DFT results

Within HSE06, BaRuZnGe₂ (I4̄m2) is found to have an electronic density of states near the Fermi level (within about 0.2 eV) of 0.441 states/eV per atom. Li₂TiO₃ (Cmmm) was studied in SevenNet-0+D3(BJ) (machine-learned potential), where its volume per atom equals 9.2 Å3/atom. As measured, Li2TiO3 (C2/c) has a volume of 8.86 Å³/atom (diffraction). Within PBEsol, Hf₅Hg (P4/mmm) is found to have an electronic density of states near the Fermi level (within about 0.2 eV) of 1.147 states/eV per atom. Within PBEsol, SrIn₅ (P6/mmm) (+3.38% shear deformation between [112̄0] and [0001]) is found to have an electronic density of states near the Fermi level (within about 0.2 eV) of 0.486 states/eV per atom, an energy relative to the unstrained structure of 1.678 meV per atom and a stress in shear of 0.595 GPa. Within PBEsol, PbHg₂S₃ (Cc) is found to have a harmonic mean of the directional hole effective masses of 0.939 m_0, an isotropic shear modulus μ (Hill approximation) of 7.71 GPa, an isotropic Young's modulus in the Voigt–Reuss–Hill (VRH) scheme of 21.31 GPa, a Hill-averaged Poisson ratio of 0.382, an isotropic aggregate V_P of 2.355 km/s and a S-wave velocity of the polycrystalline material of 1.030 km/s. Mg₂WO₅ (Cmcm) was studied in PBEsol, where its mean clamped-ion dielectric constant equals 4.177 and its long-wavelength index of refraction (isotropic average) equals 2.044. NiPtPd₈Bi₂ (C2/m) (under 3 GPa pressure) was studied in r²SCAN, where its maximum distance from Ni to its first-shell neighbors equals 2.828 Å and its volume change equals -1.759 %. NbTaMo₄ (Cmmm) was studied in LDA, where its electronic density of states near the Fermi level (within about 0.2 eV) equals 0.457 states/eV per atom. Within r²SCAN, Al₃N₂P (P3m1) (+4.5% shear deformation between [0001] and [112̄0]) is found to have an electronic density of states near the Fermi level (within about 0.4 eV) of 0.035 states/eV per atom, an energy relative to the unstrained structure of 5.774 meV per atom and a stress in shear of 3.097 GPa. chalcopyrite GaAlP₂ was studied in PBEsol, where its volume per atom equals 20.3 Å3/atom. ScAlB₄ (P6/mmm) (superlattice with 1/1 periodicity) was studied in r²SCAN, where its electronic density of states near the Fermi level (within about 0.4 eV) equals 0.177 states/eV per atom, its intraband plasma frequency ω_p (isotropic average) equals 5.896 eV, its unscreened plasma energy in the basal plane equals 5.135 eV, its c-axis Drude plasma frequency equals 7.181 eV, its orientationally averaged ρλ figure of merit equals 11.93 10⁻¹⁶ Ω m² and its product of resistivity and electron mean free path in the ab plane equals 15.69 10⁻¹⁶ Ω m². LaPtSi₃ (I4mm) was studied in HSE06, where its lowest optical phonon frequency at Γ (imaginary shown as negative) equals 106.6 1/cm. Within HSE06+D3(BJ), SiSbH (R3m) (remark: doubtful: it includes the strain energy of another functional's geometry) is found to have a formation energy from the elements of 0.21 eV per atom. Within HSE12s, NbCr₃ (Immm) is found to have a volume per atom of 12.9 Å3/atom. Within ωB97X, Cs₂CoS₂F (P3̄m1) is found to have a theoretical E_g of 6.74 eV. Within r²SCAN, MgScPtAu (F-43m) is found to have a density of 10.95 g/cm³, a nearest-neighbor distance averaged over all atoms of 2.833 Å, a lattice parameter along the a axis of 6.542 Å and an average distance from the Au site to its 8 nearest neighbors of 2.833 Å.